DFT results

| Compound | Symmetry | Case | experiment | Theory | Remark | Computed minimum direct band gap [eV] |
|---|---|---|---|---|---|---|
| Mo2SeS3 | P3m1 | +0.8% biaxial strain in the (0001) plane | - | HSE06@PBE | - | 1.642 |
| orthorhombic La2TiO5 | - | +1.6% uniaxial strain along [100] | - | DFT-PBEsol | - | 3.551 |
| monoclinic Sc3AlO6 | Cm | at 4 GPa | - | mBJ | - | 5.579 |
| Sn2GeSeTe2 | P3m1 | - | - | PBE0@PBE | - | 1.055 |
| orthorhombic Ba2TiSnO6 | Pmm2 | +1.5% biaxial strain in the (001) plane | - | r2SCANh | - | 3.401 |
| trigonal YAuOS | P3m1 | - | - | HSE06@PBE | - | 2.429 |
| ZnH2O2 | - | sheet | - | HSE06@PBE | - | 4.296 |
| monoclinic Cd6Se3TeS2 | P2 | - | - | DFT-PBE | doubtful: the gap is so narrow that the bands may be crossed or inverted | 0.102 |
| trigonal cadmium dichloride | P-3m1 | - | CdCl2 (R-3m): band gap 6.4 eV (single crystal, near-normal-incidence reflectance) | r2SCAN+D3(BJ) | - | 4.376 |
| tetragonal ordered ZnS0.5Te0.5 | P-4m2 | -0.75% biaxial strain in the (110) plane | - | GLLB-SC | - | 1.698 |
| 2H-elemental silicon | - | -1.2% uniaxial strain along [1-100] | unstrained Si (Fd-3m): smallest direct gap 3.48 eV | HSE06@PBE | - | 1.685 |
| monoclinic ordered In0.25Al0.75P0.5Sb0.5 | Pm | - | - | PBE+D3 | doubtful: the gap is so narrow that the bands may be crossed or inverted | 0.106 |